Within r²SCAN, Sr<sub>3</sub>FeNb<sub>2</sub>O<sub>9</sub> in P-3m1 is found to have a maximum spin magnetic moment on a single atom of 3.890 μB.
Within PBE, RbVF<sub>3</sub> in P6<sub>3</sub>/mmc (remark: doubtful) is found to have a reciprocal of the direction-averaged inverse hole effective mass of 2.804 m_0.
CoCuAl<sub>2</sub> in P4/mmm ([001] axis strained uniaxially by -3%) was studied in PBE, where its cell parameter a equals 2.920 Å, its c-axis length equals 5.828 Å, its ρ equals 5.896 g cm⁻³, its mean nearest-neighbour distance equals 2.503 Å, its shortest bond length from Al to its first coordination sphere equals 2.478 Å and its longest Al bond length in the first coordination shell equals 3.087 Å.
Within PBEsol, Li<sub>2</sub>NbBiO<sub>6</sub> in R3 (+4.5% equibiaxial strain in (0001), other strain components zero) (remark: doubtful) is found to have a reciprocal of the direction-averaged inverse hole effective mass of 3.457 m_0.
lead metastannate (PbSnO<sub>3</sub>) in I4/m was studied in MACE-MPA-0 (machine-learned potential), where its cell volume per atom equals 18 Å3/atom. As measured, PbSnO3 (Fd-3m) has a volume of 15.39 Å³/atom (diffraction).
CuAlTe2 in R3m was studied in PET-MAD-S 1.6 (machine-learned potential), where its lowest zone-center optical phonon frequency (negative if imaginary) equals 46.77 cm^-1.
Si<sub>2</sub>CGe in P3m1 was studied in PBEsol, where its cell volume per atom equals 15 Å3/atom.
K<sub>2</sub>SnGeCl<sub>6</sub> in Pm was studied in MS2 (remark: doubtful), where its reciprocal of the direction-averaged inverse hole effective mass equals 1.016 m_0.
Within PBEsol, Sn2PO4Cl in Ama2 is found to have a longest O bond length in the first coordination shell of 1.568 Å.
Within MACE-MPA-0+D3(BJ) (machine-learned potential), SnGeSi<sub>2</sub>O<sub>8</sub> in Pmmm (remark: without LO-TO splitting) is found to have a highest optical phonon frequency at Γ of 929 cm^-1.
Within rev-vdW-DF2, stannous oxide (SnO) in Pmn2<sub>1</sub> is found to have a cell parameter a of 3.365 Å, a lattice parameter b of 5.860 Å, a ρ of 5.878 g cm⁻³ and a mean nearest-neighbour distance of 2.149 Å. As measured, SnO (tetragonal, P4/nmm) has a density of 6.45 g/cm³ (298 K).
Within vdW-DF, cubic SrHfO3 in Pm-3m is found to have a calculated smallest direct gap of 4.099 eV. Measurements on SrHfO3 (Pnma) find a band gap of 6.1 eV (film, spectroscopic ellipsometry).
Mg<sub>2</sub>CdZnTe<sub>4</sub> in Pm was studied in MACE-MPA-0 (machine-learned potential), where its formation enthalpy equals -0.7 eV atom⁻¹.
Within PBE, FeNbS<sub>4</sub> in Pm is found to have an electronic density of states near the Fermi level (within about 0.4 eV) of 0.487 states/eV per atom.
NbO2 in Fm-3m (at 6 GPa) was studied in PBE, where its cell volume per atom equals 10 Å3/atom. When NbO2 (I41/a) at ambient pressure is measured, the volume is 11.69 Å³/atom (diffraction).
Within PET-OMat-S (machine-learned potential), Ge3Si3N8 in R3 (-2.4% biaxial strain in the (10-10) plane) is found to have a strain energy of 17.19 meV atom⁻¹ and a mean in-plane stress (negative in compression) of -10.96 GPa.
MgSiAs<sub>2</sub>O<sub>8</sub> in Amm2 ([010] axis strained uniaxially by -1%) was studied in mBJ, where its average electron effective mass equals 0.51 m_0.
Ga<sub>2</sub>B<sub>2</sub>N<sub>3</sub>P in P3m1 (at the lattice parameters of Al<sub>2</sub>B<sub>2</sub>N<sub>3</sub>P) was studied in PBE+D3(BJ), where its electronic density of states near the Fermi level (within about 0.2 eV) equals 0.213 states/eV per atom.
Hf<sub>2</sub>Ta<sub>3</sub>C<sub>5</sub> in R-3m (+2% equibiaxial strain in (0001), other strain components zero) was studied in LDA, where its electronic density of states near the Fermi level (within about 0.2 eV) equals 0.284 states/eV per atom.
hexagonal gallium(III) nitride was studied in LDA, where its calculated bandgap energy equals 1.7 eV. Measurements on GaN (P63mc) find a band gap of 3.45 eV (298 K, direct).
Within GW (G₀W₀@PBE), InPS<sub>2</sub>Te<sub>2</sub> in C2 ((001)-plane biaxial strain: -3%) is found to have a calculated smallest direct gap of 0.911 eV.
wurtzite SiGe in P63mc (+3.6% biaxial strain in the (0001) plane) was studied in Tersoff (force field), where its strain energy equals 32.35 meV atom⁻¹ and its mean in-plane stress (negative in compression) equals 6.386 GPa.
MoSi7C8 in R3m was studied in GFN1-xTB (tight binding), where its electronic density of states near the Fermi level (within about 0.4 eV) equals 0.124 states/eV per atom.
Ta<sub>3</sub>Nb<sub>2</sub>N<sub>5</sub> in Amm2 was studied in PBEsol, where its electronic density of states near the Fermi level (within about 0.2 eV) equals 0.066 states/eV per atom.